Computed values

Tl2NCl (Pmn21) by rev-vdW-DF2 => volume per atom 24.0 Å3/atom
SnGeO4 (P-421m) by SevenNet-0 (machine-learned potential) => volume per atom 11.1 Å3/atom
Lu2YSc3O9 (P3m1) by PET-MAD-S 1.6 (machine-learned potential) => volume per atom 12.0 Å3/atom
YLuO3 (P3m1), P3m1 order with 50% unlike pairs by MACE-MPA-0 (machine-learned potential) => volume per atom 13.3 Å3/atom
Cd5SeTe4 (I4/mmm), -1% uniaxial strain along [110] by SevenNet-l3i5 (machine-learned potential) => volume per atom 27.8 Å3/atom
Ga5N4Sb (I-4m2) by GFN1-xTB (tight binding) (remark: doubtful: it relaxed to a cell whose proportions differ from the given one's by over 8%) => volume per atom 15.4 Å3/atom
LiNbO3-type manganese metatitanate by MACE-MPA-0 (machine-learned potential) => volume per atom 11.5 Å3/atom; vs experiment: MnTiO3 (R-3): volume = 10.89 Å³/atom (diffraction)
lead(II) zirconate (Cmcm) by MACE-MPA-0 (machine-learned potential) => volume per atom 14.6 Å3/atom; vs experiment: PbZrO3 (Pbam): volume = 14.25 Å³/atom (300 K, diffraction)
In3AsSb2 (P3m1) by PET-OMat-S (machine-learned potential) => volume per atom 34.2 Å3/atom
ordered Mg0.4Cd0.6Se0.2Te0.8 (Cm), +1.5% [010] uniaxial strain by PET-OMat-S (machine-learned potential) => volume per atom 34.2 Å3/atom
ordered InSe0.5S0.5 (Cm) by PBE+D3(BJ) => volume per atom 27.5 Å3/atom
CsCl-type TlBr (Pm-3m) by rev-vdW-DF2 => volume per atom 31.3 Å3/atom; vs experiment: volume = 31.52 Å³/atom (diffraction)
ordered TiSi0.625Ge0.375 (C2/m) by DFT (PBE) => volume per atom 15.3 Å3/atom
zirconium sulfocarbide MAX phase, +2.4% biaxial strain parallel to (11-20) by DFT (PBEsol) => volume per atom 15.5 Å3/atom; vs experiment: unstrained Zr2CS (P63/mmc): volume = 15.12 Å³/atom (diffraction)
CoTiF6 (Fm-3m) by MACE-MPA-0 (machine-learned potential) (remark: not the ground state) => volume per atom 15.2 Å3/atom
rock-salt LaN (Fm-3m) by DFT (PBEsol) => volume per atom 18.1 Å3/atom; vs experiment: volume = 18.62 Å³/atom (diffraction)